Calculated properties

As measured, Al1.5Ga0.5O3 (alloy, R-3c) has a band gap of 7.88 eV (film, XPS energy-loss onset). According to HSE06@PBE, ordered Al1.5Ga0.5O3 (R3, rhombohedral) (-1% biaxial strain in the (0001) plane) has a computed smallest direct gap of 6.893 eV.

According to SCAN, AuInSe2 (I4/mcm, tetragonal) (remark: doubtful: it includes the strain energy of another functional's geometry) has a formation energy of 0.02 eV/atom.

According to PET-OMat-S (machine-learned potential), N5Nb2Ru3 (R-3m, rhombohedral) has an elastic constant C44 of 60.05 GPa, a Poisson's ratio (Hill average) of 0.392, a longitudinal speed of sound in a polycrystal of 6.431 km/s, a transverse speed of sound in a polycrystal of 2.713 km/s and an elastic Debye temperature of 420.9 K.

According to PET-MAD-S 1.6 (machine-learned potential), MgSeSnTe (P3m1, trigonal) has a formation energy of -0.65 eV/atom.

According to PBE, Ta2S5 (Cmmm) has a volume of 24.4 Å³/atom.

According to MACE-MPA-0 (machine-learned potential), CoZnTe2 (P-4m2) has an elastic Debye temperature of 206.3 K.

At the PBE level, AlGaSe3 (Cm, monoclinic) shows a volume of 23.8 Å³/atom.

According to EAM (force field), Mo3Pd (Pm-3m) has a longitudinal speed of sound in a polycrystal of 4.588 km/s, a transverse speed of sound in a polycrystal of 2.045 km/s and an elastic Debye temperature of 266.6 K.

At the PBE+D3(BJ) level, CdI2-type MgBr2 (P-3m1) shows a volume of 26.4 Å³/atom.

At the PBEsol level, Lu2Pt8GaSb (R3m) shows a formation energy of -0.70 eV/atom.

According to PET-OMAD-S (machine-learned potential), N2TaV (Pmm2, orthorhombic) (-1% uniaxial strain along [100]) has an energy relative to the unstrained cell of 2.112 meV/atom and a uniaxial stress, positive in tension of -7.139 GPa.

According to PBE, Cs2F6GaNa (Fm-3m, cubic) has a Poisson's ratio (Hill average) of 0.301, a longitudinal speed of sound in a polycrystal of 3.520 km/s, a transverse speed of sound in a polycrystal of 1.877 km/s and an elastic Debye temperature of 241.0 K.